revTPSS predicts that Ru4 W1 (space group I4/m) has an electronic DOS in a window of about ±0.2 eV centered on the Fermi energy of 1.022 states/eV per atom.

r²SCAN predicts that Cu1 Ga1 Mg4 (space group I422) has a unit-cell parameter a of 6.581 Å, a lattice constant c of 5.208 Å, a ρ of 3.394 g/cm³, a mean nearest-neighbor separation of 2.724 Å, a distance from copper to the closest atom in its first coordination shell of 2.604 Å and a maximum distance from Cu to its first-shell neighbors of 2.785 Å.

HSE06 predicts that Cu1 Ge1 N1 S1 (space group R3m) has a calculated VBM–CBM gap of 0.00 eV.

PET-OMAD-S (machine-learned potential) predicts that Pt4 Sn1 Sr1 (space group F-43m) (remark: without LO-TO splitting) has a highest Γ-point phonon frequency of 217 cm-1.

LDA gives Pt2Ni3CoAl6 (space group Amm2) an electronic DOS in a window of about ±0.4 eV centered on the Fermi energy of 0.490 states/eV per atom and a highest spin moment of any atom of 0.000 Bohr magnetons.

PET-OMat-S (machine-learned potential) predicts that Si2 V1 Zr2 (space group P4/mbm) (remark: without LO-TO splitting) has a highest Γ-point phonon frequency of 436 cm-1.

As measured, Co2 Ge1 Ti1 (L2_1 Heusler, Fm-3m) has a saturation moment per atom of 0.485 μB (5 K, SQUID magnetometry). r²SCAN+rVV10 predicts that Co2 Ge1 Ti1 (space group Pm-3m) has a net magnetic moment μ of 0.50 μB/atom.

PBEsol gives Mn2 Pt1 (space group P-3m1) (at 20 GPa) a cell volume per atom of 12.3 Å3/atom.

HSE06 gives Cu1 Np1 O1 P1 (space group P4/nmm) (+0.8% [001] uniaxial strain) a highest spin moment of any atom of 3.069 Bohr magnetons.

r²SCAN gives C1 Mn2 Zn1 (space group R-3m) an electronic DOS in a window of about ±0.2 eV centered on the Fermi energy of 0.461 states/eV per atom, a ⟨v<sub>F</sub>⟩ of 3.428 10⁵ m/s, a spin polarization ratio near the Fermi energy of -38.24 % and a highest spin moment of any atom of 2.748 Bohr magnetons.

DD-RSH-CAM gives C<sub>7</sub>H<sub>8</sub>N<sub>4</sub>S (space group P2<sub>1</sub>) (at 2 GPa) a calculated VBM–CBM gap of 4.63 eV.

PET-OMat-S (machine-learned potential) predicts that O6 Pb2 Pt1 Zn1 (space group R3) has a stiffness matrix element C44 of 7.98 GPa, a ν<sub>VRH</sub> of 0.386, a longitudinal sound speed in the polycrystalline material of 2.840 km s⁻¹, a S-wave velocity of the polycrystalline material of 1.224 km s⁻¹ and a θ<sub>D</sub> from elastic constants of 173.1 K.

r²SCAN+D3(BJ) gives C4 Ge2 Pb3 Sn3 (space group Pmm2) (-3% [100] uniaxial strain) an electronic DOS in a window of about ±0.4 eV centered on the Fermi energy of 0.153 states/eV per atom.

r²SCAN gives Ag4 Bi3 Sb1 Zn4 (space group I4mm) (remark: doubtful: it relaxed to a cell whose proportions differ from the given one's by over 8%) a softest optical mode frequency at q = 0 (negative if unstable) of -26.56 cm-1.

r²SCAN gives MnNi8Pt2Pd (space group Amm2) a net magnetic moment μ of 0.93 μB/atom.

MEAM (force field) gives Co2 Mn1 Ni5 (space group Cmmm) a softest optical mode frequency at q = 0 (negative if unstable) of 148.2 cm-1.